DFT results

## BiCoCu (F-43m)
WC results
remark: without LO-TO splitting
highest optical phonon frequency at Γ: 183 cm^-1

## AsBiTi₂ (R-3m), on the lattice of Zr2BiAs
r²SCAN results
average nearest-neighbor distance ⟨d_NN⟩: 2.755 angstrom
mean distance between the titanium site and the 3 closest atoms: 2.632 angstrom

## Ba₃GeO (Pm-3m)
PBEsol results
remark: without LO-TO splitting
highest optical phonon frequency at Γ: 203 cm^-1

## AgAl₂AuS₄ (P222₁)
HSE06 results
computed energy gap: 2.40 eV

## CaNb2S6 (C2/m)
PBEsol results
direction-averaged hole mass m_h (harmonic mean): 0.547 m_e
G_VRH: 16.25 GPa
Young's modulus (Voigt–Reuss–Hill average): 43.24 GPa
Poisson's ratio ν_H in the Hill approximation: 0.331
polycrystalline longitudinal sound velocity: 4.436 km s⁻¹

## Al₅PSb₄ (I-4), at 1.5 GPa
HSE06 results
volume change: -2.275 %

## Ge₅O₁₂Si (Cm)
evGW0@r²SCAN results
computed minimum direct band gap: 7.138 eV

## Ga₈P₃Sb₅ (P3m1)
PET-OMAD-S (machine-learned potential) results
single-crystal elastic constant C44: 25.45 GPa
Poisson's ratio ν_H in the Hill approximation: 0.278
Vickers hardness predicted by an empirical model: 4.454 GPa
polycrystalline longitudinal sound velocity: 4.297 km s⁻¹
aggregate shear-wave velocity V_S: 2.382 km s⁻¹
Debye temperature (elastic): 269.7 K

## Cr2B (I4/mcm), at 3 GPa
PBEsol+DMFT results
largest long-lived d-shell local moment in the paramagnetic state: 0.201 Bohr magnetons
highest instantaneous on-site magnetic moment of the d electrons: 1.905 Bohr magnetons
quasiparticle mass enhancement factor m*/m_b: 1.242

## PdZn (Pmmn)
HSE06 results
cell volume per atom: 14.6 Å³ per atom
experimental value: PdZn (P4/mmm): volume = 14.06 Å³/atom (diffraction)

## VPd7 (I4/mmm), +1% biaxial strain in the (110) plane
MEAM (force field) results
cell volume per atom: 14.7 Å³ per atom

## BCo₆Ta₂ (Fm-3m), spins ferromagnetic
MS-B86bl results
net magnetization: 0.11 μB/atom